Crystal & Space group & System & expt. & Method & Remark & Result \\
\hline
Nb2RhCo2 & P4/mbm & - & - & SevenNet-0 (machine-learned potential) & - & elastic constant C44 41.32 GPa; Poisson's ratio (Hill average) 0.430; longitudinal speed of sound in a polycrystal 5.215 km/s; transverse speed of sound in a polycrystal 1.825 km/s; elastic Debye temperature 253.8 K \\
Fe-Zn compound FeZn$_3$ & I4/mmm & - & - & PBEsol & - & volume 13 Å³/atom \\
Ta$_2$O$_5$ (tantalum oxide) & Cmmm & Ru-on-Ta substitution, 1 in 8 & - & r2SCAN+rVV10 & - & net spin moment of the cell 3 μB \\
CdSn$_2$Te$_3$ (cadmium tin telluride) & I4/mmm & Ge-on-Sn substitution, 1 in 10 & - & PBEsol & - & density of states within about 0.4 eV of the Fermi level 0.224 states/eV per atom \\
Ta3Mo4 & R-3m & (10-11) surface, 11.4 Å film & - & PBEsol & - & work function 3.9 eV \\
4H(a)-TaSe$_2$ & - & sheet, 3 layers & TaSe2 (P63/mmc): work function 5.5 eV (film, 4 layers, in-situ ultraviolet photoemission) & HSE06+D3(BJ) & doubtful: the cells may differ in a second way, such as a distortion that only some of them made, so their differences needn't come from the stated change & work function 5.6 eV \\
Co2HfSi2 & I4/mmm & Y substituting for Hf, 1 in 5 & - & PET-OMAD-S (machine-learned potential) & - & substitution energy -0.3 eV \\
ordered Sn$_{0.25}$Ge$_{0.75}$ & C2 & (100) surface, 16.7 Å film, hydrogen-capped & - & PBEsol & - & ionization potential 4.3 eV \\
In2Ga3AlAs6 & Pmm2 & neutral In-on-Al antisite, 48-atom cell, from the pure elements & - & r2SCAN & - & formation energy 0.6 eV \\
CoPdSb$_2$ (cobalt palladium antimonide) & P$\bar{3}$m1 & neutral O in an interstitial position, 36-atom cell & - & r2SCAN & - & density of states within about 0.4 eV of the Fermi level 0.542 states/eV per atom \\
InSb$_3$STe$_5$ & Cm & - & - & LDA & - & calculated band gap 0.2 eV \\
Ba$_2$SrReO$_6$ (barium strontium rhenium oxide) & C2/m & - & - & HSE06 & - & density of states within about 0.2 eV of the Fermi level 0.443 states/eV per atom \\